1. Pd6Ba2SiP (R-3m), neutral interstitial P (P_i), 30-atom cell, chemical potentials of the pure elements: PET-MAD-S 1.6 (machine-learned potential) defect formation enthalpy ΔHf 0.3 eV
2. thallium manganese tin chloride (Tl2MnSnCl6) (R-3), (11-20) surface plane, 3.7 Å thin film: r²SCAN (remark: not the ground state) ⟨dNN⟩ 2.647 Å, film thickness (nucleus to nucleus) 2.631 Å, minimum distance between any two atoms 2.308 Å
3. V-Co compound V3Co (Pm-3n): r²SCAN a 4.616 Å; vs measured: a = 4.681 Å (A15)
4. RhPtNi2 (I-4m2), (100) surface, 3.6 Å film: PBEsol+SOC (remark: doubtful: it includes the strain energy of another functional's geometry) surface formation energy 2.5 J/m^2
5. Ga4InP2As3(100) (I-4m2), 4.0 Å thin film: HISS theoretical band gap 2.5 eV
6. tin cadmium sulfide (SnCdS2) (P-3m1): PET-OMat-S (machine-learned potential) volume 23 Å³ per atom
7. YbTaO4 (P2/c), (010) surface, 10.7 Å film: GGA-PBEsol (remark: 4f levels left out) CBM depth below vacuum 3.7 eV
8. Zn3MgS2Se2 (P3m1), neutral Se on the S site (SeS) (site 2 of 4), 64-atom cell, chemical potentials of the pure elements: DFT-LDA (remark: doubtful: it includes the strain energy of another functional's geometry) defect formation enthalpy ΔHf 0.5 eV
9. Sc-Pd-Cu-Al compound Sc2PdCuAl4 (Amm2): MACE-MPA-0 (machine-learned potential) polycrystalline shear modulus in the Voigt-Reuss-Hill approximation 54.78 GPa, isotropic Young's modulus in the Voigt–Reuss–Hill (VRH) scheme 138.8 GPa, isotropic Poisson ratio (VRH) 0.267, polycrystalline P-wave velocity 6.184 km/s, aggregate shear-wave velocity VS 3.489 km/s, Debye temperature (elastic) 449.7 K
10. CdZn2S3 (P31m), As substituting for S (next to 2 Cd and 2 Zn), 1 in 18: GGA-PBEsol (remark: doubtful: the moment doesn't fit the electron count, so bands are partly filled on this k-mesh) theoretical largest eigenvalue gap in the neighborhood of the Fermi level 1.093 eV, theoretical E_gap (HOMO-LUMO) 0.000 eV
11. Ga4InNAs4 (Cm): PET-OMAD-S (machine-learned potential) (remark: without LO-TO splitting) highest optical phonon frequency at Γ 538 1/cm
12. cadmium monoxide (CdO) (P6_3/mmc), (10-10) surface plane, 10.0 Å thin film: HSE valence band maximum below the vacuum level 5.8 eV
13. V-Mo compound VMo4 (C2/m), (100) surface plane, 18.9 Å thin film: HISS workfunction 4.2 eV
14. WSi7GeC7 (Cm), well-separated dopants: r²SCAN a 11.07 Å, unit-cell parameter b 6.382 Å, unit cell dimension c 11.98 Å, shortest Ge···Ge pair distance d_min 5.622 Å
15. potassium hexachloromanganate(II) (K4MnCl6) (Im-3m), I on the Cl site (ICl), substitution level 1/18: SevenNet-0+D3(BJ) (machine-learned potential) (remark: doubtful: this method may have relaxed the cell to another structure than the given one) substitutional energy 0.5 eV
16. Fe5PtPdNi3 (P4mm), (110) surface, 3.7 Å film: PBEsol+SOC workfunction 4.8 eV
17. Ni-Cu compound Ni8Cu (I4/mmm), (110) surface plane, 5.2 Å thin film: r²SCAN surface formation energy 2.6 J/m^2
18. Ca-Au-Zn compound Ca3Au4Zn7 (P-1), neutral Zn monovacancy (VZn) (next to 4 Au, 4 Ca and 3 Zn), calculated in a cell of 28 atoms: r²SCAN+SOC electronic DOS in a window of about ±0.4 eV centered on the Fermi energy 0.383 states/eV per atom
19. CoCuSnBi (P3m1): DFT-LDA electronic DOS in a window of about ±0.4 eV centered on the Fermi energy 0.685 states/eV per atom
20. silicon(IV) oxide (SiO2) (Ibam), Cd on the Si site (CdSi) (site 2 of 2), 16.7% Cd doping: GGA-PBEsol (remark: doubtful: this method may have relaxed the cell to another structure than the given one) optical reflectivity at a wavelength of 589 nm 3.729 %, refractive index at a wavelength of 589 nm 1.137, optical extinction coefficient at a wavelength of 589 nm 0.397
21. Sn2Te2Se (R-3m): DFT-LDA ΔHf -0.2 eV per atom
22. Si4C3Ge(010) (Pmn2_1), 11.5 Å thin film: r²SCAN ⟨dNN⟩ 1.938 Å, film thickness (nucleus to nucleus) 11.97 Å, minimum distance between any two atoms 1.832 Å
23. V2Al3 (C2/m), neutral Al vacancy (14-fold site), 30-atom cell: r²SCAN electronic DOS in a window of about ±0.4 eV centered on the Fermi energy 0.549 states/eV per atom
24. magnesium zinc oxide (MgZn6O7) (R3m), neutral Mg on the Zn site (MgZn) (site 5 of 6), 42-atom cell, chemical potentials of the pure elements: HSE (remark: doubtful: it includes the strain energy of another functional's geometry) defect formation enthalpy ΔHf -2.3 eV
25. FeSO4F (C2/c), Sn substituting for Fe, 1 in 4: HSE (remark: not the ground state) theoretical largest eigenvalue gap in the neighborhood of the Fermi level 2.705 eV, theoretical E_gap (HOMO-LUMO) 0.167 eV, total magnetic moment per cell 14 μB, largest local spin magnetic moment μ_spin 4.083 μB
26. UBi2O6 (P-3m1), (11-20) surface, 7.7 Å film: PBEsol+U theoretical lowest direct band-gap energy E_dir 2.095 eV
27. AlB2N3 (P6_3/mcm), nanosheet, 5L: HSE valence band maximum below the vacuum level 6.0 eV
28. ytterbium oxide bromide (YbOBr) (P4/nmm): r²SCAN+D4 volume 20 Å³ per atom; vs measured: volume 19.84 Å³/atom (diffraction)
29. MgPb2SSe2 (P3m1), (11-20) surface, 6.1 Å film: SCAN+rVV10 theoretical lowest direct band-gap energy E_dir 1.150 eV
30. La-Cu-Ga compound LaCuGa3 (Fmm2): r²SCAN a 6.047 Å, unit-cell parameter b 6.054 Å, unit cell dimension c 10.41 Å, crystallographic density Dx 7.173 g/cc, ⟨dNN⟩ 2.583 Å, mean Ga–neighbor distance (4 nearest neighbors) 2.575 Å
31. chalcopyrite cadmium silicon diarsenide (I-42d), Ga on the Cd site (GaCd), substitution level 1/10: HSE (remark: doubtful: it includes the strain energy of another functional's geometry) substitutional energy 1.0 eV
32. iron titanium silicide (Fe4TiSi3) (P4/mmm), Sb on the Si site (SbSi) (site 3 of 3), substitution level 1/12: GGA-PBEsol substitutional energy 3.4 eV